formula & space group & case & functional & remark & result & lab value \\
\hline
RuPt$_{3}$Cu$_{2}$Al$_{6}$ & I4mm & - & TM & - & formation energy from the elements -0.7 eV atom⁻¹ & - \\
RbCrS$_{2}$ & R3m & -2% biaxial strain in the (10-10) plane & hybrid DFT (HSE06) & - & net magnetic moment μ 0.8 Bohr magnetons per atom & - \\
HAlSe2 & Cm & - & DSH & - & theoretical energy band gap 3.1 eV & - \\
C40 CrSi$_{2}$ & P6$_{2}$22 & -2% biaxial strain in the (0001) plane & MGGAC & - & theoretical energy band gap 0.7 eV & unstrained CrSi2 (C40, P6222): band gap = 0.35 eV (thermal gap, resistivity and Hall effect) \\
YZn$_{2}$Al$_{2}$ & I4/mmm & - & hybrid DFT (HSE06) & - & DOS within ~0.2 eV of E$_{F}$ 0.193 states/eV per atom; G$_{VRH}$ 58.52 GPa; VRH Young's modulus 142.2 GPa; elastic tensor component C$_{11}$ 151.7 GPa; elastic tensor component C$_{12}$ 40.12 GPa; elastic tensor component C$_{13}$ 55.31 GPa & - \\
TaTi$_{2}$SiC$_{4}$ & P3m1 & -0.8% uniaxial strain along [0001] & OFR2 & - & volume 13 A^3/atom & - \\
CaTiF$_{6}$ & Fm$\bar{3}$m & - & r2SCAN+D3(BJ)-ATM & - & volume 17 A^3/atom & CaTiF6 (R-3m): volume = 16.99 Å³/atom (diffraction) \\
Zn6S5Se & C2/m & - & DFT (r2SCAN) & - & volume 17 A^3/atom & - \\
Sr$_{2}$Ir$_{2}$InSi & P4mm & - & PET-OMat-S (machine-learned potential) & - & elastic tensor component C$_{44}$ 23.74 GPa; VRH Poisson's ratio 0.195; polycrystalline longitudinal sound velocity 3.398 km/s; polycrystalline shear wave velocity 2.091 km/s; Debye temperature Θ$_{D}$ from the average sound velocity 235.9 K & - \\
ordered Ge$_{0.5}$Si$_{1.5}$C$_{3}$ & Cm & at 10 GPa & GFN1-xTB (tight binding) & doubtful: it relaxed to a cell whose proportions differ from the given one's by over 8% & volume 10 A^3/atom & - \\
pyrite-type SiN$_{2}$ & - & +1% uniaxial strain along [110] & DFT-LDA & - & theoretical energy band gap 5.0 eV & - \\
r-BN & - & +1% uniaxial strain along [11-20] & rev-vdW-DF2 & - & volume 9 A^3/atom & unstrained BN (F-43m): volume = 5.91 Å³/atom (diffraction) \\
CsRbV$_{2}$N$_{4}$ & F$\bar{4}$3m & +1% uniaxial strain along [110] & hybrid DFT (HSE06) & without LO-TO splitting & maximum zone-center phonon frequency (no LO-TO splitting) 1088 1/cm & - \\
CaIn$_{2}$Cl$_{4}$ & C2/m & - & DFT (r2SCAN) & doubtful: it includes the strain energy of another functional's geometry & formation energy from the elements -1.7 eV atom⁻¹ & - \\
ordered PtSe$_{1.2}$Te$_{0.8}$ & P3m1 & - & rVV10 & without LO-TO splitting & maximum zone-center phonon frequency (no LO-TO splitting) 189 1/cm & - \\
B$_{2}$NP & Pmn2$_{1}$ & - & hybrid DFT (HSE06) & - & theoretical minimum direct band gap 1.624 eV & - \\
ordered Sn$_{0.2}$Si$_{0.8}$C & I$\bar{4}$ & - & PET-OMAD-S (machine-learned potential) & - & elastic tensor component C$_{44}$ 185.2 GPa; VRH Poisson's ratio 0.205; Vickers hardness H$_{V}$ from an empirical formula 21.72 GPa; polycrystalline longitudinal sound velocity 9.510 km/s; polycrystalline shear wave velocity 5.791 km/s; Debye temperature Θ$_{D}$ from the average sound velocity 849.4 K & - \\
Ca$_{4}$YScSe$_{6}$ & C2/m & - & DFT (r2SCAN) & - & minimum optical phonon frequency ω$_{min}$ at the Γ point (imaginary modes negative) 103.2 1/cm & - \\
CsIF$_{6}$ & R$\bar{3}$ & +2% biaxial strain in the (10-10) plane, other dimensions held & hybrid DFT (HSE06) & - & theoretical energy band gap 5.3 eV & - \\
ordered MgS$_{0.5}$Te$_{0.5}$ & P3m1 & -2% uniaxial strain along [0001] & DFT (r2SCAN) & - & strain energy 1.899 meV/atom; uniaxial stress (tension positive) -1.061 GPa & - \\
LiFeF6 & R-3 & +1.8% shear strain between [0001] and [11-20] & PET-OMat-S (machine-learned potential) & without LO-TO splitting & maximum zone-center phonon frequency (no LO-TO splitting) 612 1/cm & - \\
Rh$_{3}$Al$_{5}$ & Fmm2 & - & hybrid DFT (HSE06) & - & theoretical energy band gap 0.0 eV & - \\
TaWRu4Pt2 & I4/mmm & - & hybrid DFT (HSE06) & - & DOS within ~0.2 eV of E$_{F}$ 0.301 states/eV per atom; G$_{VRH}$ 209.6 GPa; VRH Young's modulus 520.1 GPa; elastic tensor component C$_{11}$ 617.0 GPa; elastic tensor component C$_{12}$ 133.9 GPa; elastic tensor component C$_{13}$ 251.2 GPa & - \\
RhGeO$_{4}$ & Cmmm & -1% uniaxial strain along [010] & DFT (r2SCAN) & - & minimum optical phonon frequency ω$_{min}$ at the Γ point (imaginary modes negative) 130.4 1/cm & - \\
Ti3Pt4 & I4/mmm & - & hybrid DFT (HSE06) & - & minimum optical phonon frequency ω$_{min}$ at the Γ point (imaginary modes negative) 66.04 1/cm & - \\
ordered ScSi$_{1.5}$Ge$_{0.5}$ & R$\bar{3}$m & - & DFT (r2SCAN) & - & formation energy from the elements -0.2 eV atom⁻¹ & - \\
ZrNbCB & P4/mmm & - & DFT (r2SCAN) & - & bulk resistivity at room temperature 32 μΩ-cm & - \\
BiTaO4 & I41/a & - & hybrid DFT (HSE06) & - & volume 13 A^3/atom & BiTaO4 (Pnna): volume = 13.72 Å³/atom (diffraction) \\
SrPdTe & F$\bar{4}$3m & on the lattice of CaPdTe & rVV10 & without LO-TO splitting & maximum zone-center phonon frequency (no LO-TO splitting) 166 1/cm & - \\
Ag$_{2}$ZnPbS$_{4}$ & I$\bar{4}$ & - & SevenNet-0 (machine-learned potential) & without LO-TO splitting & maximum zone-center phonon frequency (no LO-TO splitting) 264 1/cm & - \\
Na$_{2}$HgCl$_{2}$Br$_{2}$ & C2 & - & PET-OMAD-S+D3(BJ) (machine-learned potential) & - & formation energy from the elements -1.3 eV atom⁻¹ & - \\
RbAgSiF$_{6}$ & P312 & - & hybrid DFT (HSE06) & - & theoretical energy band gap 5.4 eV & - \\